Calculated properties

baddeleyite-type TiO2 in P21/c; PET-OMAD-S (machine-learned potential); volume: 9.5 Å³ per atom; vs measured: volume = 8.68 Å³/atom (diffraction)
Hf$_2$O$_8$TiZr in Cmmm, #65; r2SCAN meta-GGA; volume: 12.0 Å³ per atom
MoSe$_8$TiW$_2$ in Pmm2, #25, at 1.5 GPa; PBE+D3(BJ); volume: 19.5 Å³ per atom
TaVCN in R3m; PET-MAD-S 1.6 (machine-learned potential); volume: 10.0 Å³ per atom
ordered Ge$_{1.5}$Si$_{1.5}$N$_4$ in R-3m, #166; GGA-PBE; volume: 9.4 Å³ per atom
S$_2$SeZn$_3$ in Cm, #8, -0.8% uniaxial deformation along [100]; Stillinger-Weber (force field); volume: 20.9 Å³ per atom
AlCu in P-6m2, #187, -2.25% uniaxial deformation along [0001]; rVV10; volume: 13.6 Å³ per atom; vs measured: unstrained AlCu (C2/m): volume = 14.03 Å³/atom (diffraction)
CoSb$_2$ in Pnnm, #58, biaxially strained by -1% in the (010) plane; GGA-PBEsol; volume: 19.3 Å³ per atom
GaN$_3$ScY in Cm, #8, biaxially strained by +1.5% in the (001) plane; PET-MAD-S 1.6+D3(BJ) (machine-learned potential); volume: 12.1 Å³ per atom
Mg5ZnO6 in C2/m, +2% biaxial strain in the (001) plane; GGA-PBE; volume: 10.0 Å³ per atom
AgAuPd$_2$ in Pmm2, #25; EAM (force field); volume: 15.8 Å³ per atom
AlGa$_2$In$_2$P$_5$ in R3m, #160, biaxially strained by -2.4% in the (0001) plane; GFN1-xTB (tight binding); volume: 22.8 Å³ per atom
Ir2Pt2GeSi3 in Pm, +1% uniaxial strain along [100]; PET-OMAD-S (machine-learned potential); volume: 14.9 Å³ per atom
Bi$_2$GaO$_6$Sc in R3, #146, +1.6% uniaxial deformation along [11-20]; CHGNet 0.3.0 (machine-learned potential); volume: 13.3 Å³ per atom
AsP$_3$Sn$_2$Zn$_2$ in C2, #5, biaxially strained by +1% in the (010) plane; GGA-PBE; volume: 24.5 Å³ per atom
AlGa$_2$InSe$_6$ in R3, #146; GGA-PBEsol; volume: 22.5 Å³ per atom
HfO$_5$W in Pmn2$_1$, #31, biaxially strained by +1% in the (010) plane; DFT-LDA; volume: 14.0 Å³ per atom
HfTi3Si4 in Pm; PET-OMat-S (machine-learned potential); volume: 15.5 Å³ per atom
cubic CZr; PET-OMat-S (machine-learned potential); volume: 13.1 Å³ per atom; vs measured: volume = 12.98 Å³/atom (298 K, diffraction)
ilmenite-type O$_3$TiZn, biaxially strained by +2.4% in the (11-20) plane; rigid-ion Morse (force field); volume: 10.7 Å³ per atom
CdCu$_2$Te$_4$Ti in I-42m, #121, +1% uniaxial deformation along [110]; PET-MAD-S 1.6 (machine-learned potential); volume: 29.0 Å³ per atom
MgO$_3$Zn$_2$ in P3m1, #156, P3m1 ordering, 33% unlike pairs; rigid-ion Morse (force field); volume: 11.8 Å³ per atom
WMoO6 in P4/mmm; SevenNet-l3i5 (machine-learned potential); volume: 14.3 Å³ per atom
AgCuSn in I4/mmm; PET-MAD-S 1.6 (machine-learned potential); volume: 18.4 Å³ per atom
Fe$_{13}$Mn$_3$ in P4/mmm, #123; PET-OMat-S (machine-learned potential); volume: 11.3 Å³ per atom
MgNiO$_6$Ti$_2$ in R3, #146, at 5 GPa; PET-OMat-S (machine-learned potential); volume: 10.2 Å³ per atom
KLaFeTaO6 in F-43m; GGA-PBE (remark: doubtful); volume: 12.0 Å³ per atom
O$_5$TiW in Pm, #6, -3.6% uniaxial deformation along [001]; GGA-PBEsol; volume: 11.6 Å³ per atom
As$_2$GaIn$_2$Sb in Imm2, #44; PET-OMat-S (machine-learned potential); volume: 29.7 Å³ per atom
Ba$_2$O$_6$PbZr in Fm-3m, #225; r2SCAN meta-GGA; volume: 15.3 Å³ per atom
LuCN in C2/m; GGA-PBEsol; volume: 12.7 Å³ per atom
LiMnO$_4$Rh in Imma, #74, -2% uniaxial deformation along [100]; PET-OMat-S (machine-learned potential); volume: 10.6 Å³ per atom